DFT results

Within DFT (LDA), Na2MgHgF6 (R3) is found to have a calculated minimum direct band gap of 2.902 eV.

BaCdBiF (P4/nmm) was studied in PBEsol0, where its calculated minimum direct band gap equals 1.472 eV.

B5N4As (I-4) was studied in GFN1-xTB (tight binding), where its calculated minimum direct band gap equals 6.381 eV.

rhombohedral aluminum carbide (R-3m) (+1.5% equibiaxial strain in (11-20), other strain components zero) was studied in DD-r2SCANH, where its calculated minimum direct band gap equals 3.079 eV.

Hf2N2S (Immm) was studied in DFT-PBEsol, where its calculated minimum direct band gap equals 2.002 eV.

ZnSnF6 (zinc hexafluorostannate) (P312) was studied in DD-RSH-CAM, where its calculated minimum direct band gap equals 10.84 eV.

Within mBJ, MgCO3 (magnesium carbonate) (P321) (+1% uniaxial deformation along [0001]) is found to have a calculated minimum direct band gap of 7.549 eV.

CaMg2NAs (P4/mmm) (on the lattice of CaMg2NSb) was studied in hybrid DFT (HSE06), where its calculated minimum direct band gap equals 0.490 eV.

Within DFT (LDA), BeZnSeTe (Pmm2) (uniaxial strain ∥ [001]: +1.5%, transverse dimensions constant) is found to have a calculated minimum direct band gap of 1.338 eV.

Within DD-r2SCANH, GePtO4 (P2/m) (remark: doubtful: the step to a band edge, which was taken from another method's bands, may not hold here) is found to have a calculated minimum direct band gap of 1.167 eV.

Within GW (G0W0@HSE06), VNbO5 (P4/nmm) is found to have a calculated minimum direct band gap of 3.507 eV.

Within DSH, WO3 (Pbcn) is found to have a calculated minimum direct band gap of 3.610 eV. Experiment gives WO3 (P21/c) a smallest direct gap of 3.5 eV (direct optical gap, photoelectrochemical).

Within hybrid DFT (HSE06), SrCaS2O8 (R-3) is found to have a calculated minimum direct band gap of 8.102 eV.

Within hybrid DFT (HSE06), In4HfO8 (C2/m) is found to have a calculated minimum direct band gap of 3.270 eV, a Voigt–Reuss–Hill shear modulus of 48.46 GPa, a Young's modulus (Voigt–Reuss–Hill average) of 129.6 GPa, a Hill-averaged Poisson ratio of 0.337, an isotropic aggregate VP of 5.434 km s⁻¹ and a transverse sound velocity vt of the polycrystalline aggregate of 2.692 km s⁻¹.

Within hybrid DFT (HSE06), IrN2 (P21/c) (-1.2% uniaxial strain along [010]) is found to have a calculated minimum direct band gap of 1.806 eV, a strain energy per atom of 3.797 meV atom⁻¹ and a σ_uniaxial (tensile > 0) of -11.39 GPa.

Within MS0, MgTeO4 (I-4) is found to have a calculated minimum direct band gap of 3.577 eV.

Mg3ZnO4 (Cmmm) ((001) in-plane biaxial strain of +1%) was studied in B3LYP, where its calculated minimum direct band gap equals 5.656 eV.

YZnSbO (P4/nmm) was studied in WC, where its calculated minimum direct band gap equals 0.477 eV.

Within revPBE0, tetragonal barium peroxide (+0.75% uniaxial deformation along [001]) is found to have a calculated minimum direct band gap of 4.702 eV.

Within MVS, Ga2Al2P3Sb (Amm2) (using the Ga2Al2As3Sb cell parameters) is found to have a calculated minimum direct band gap of 0.933 eV.

CuPt-ordered GaAlAs2 was studied in WC, where its calculated minimum direct band gap equals 0.878 eV.

Within TASK, LiAlSe2 (lithium aluminum selenide) (P-3m1) is found to have a calculated minimum direct band gap of 4.063 eV. Measurements on LiAlSe2 (Pna21) find a band gap of 3.6 eV (powder, optical band gap).

Cd5Se3Te2 (R3m) (+1.5% uniaxial deformation along [0001]) was studied in hybrid DFT (HSE06), where its calculated minimum direct band gap equals 0.917 eV, its strain energy per atom equals 1.278 meV atom⁻¹ and its σ_uniaxial (tensile > 0) equals 0.878 GPa. Experimentally, CdSe0.6Te0.4 (hexagonal, P63mc) has a band gap of 1.55 eV (film, optical absorption).

Within HSE12s, InAl5P4As2 (P3m1) is found to have a calculated minimum direct band gap of 2.087 eV.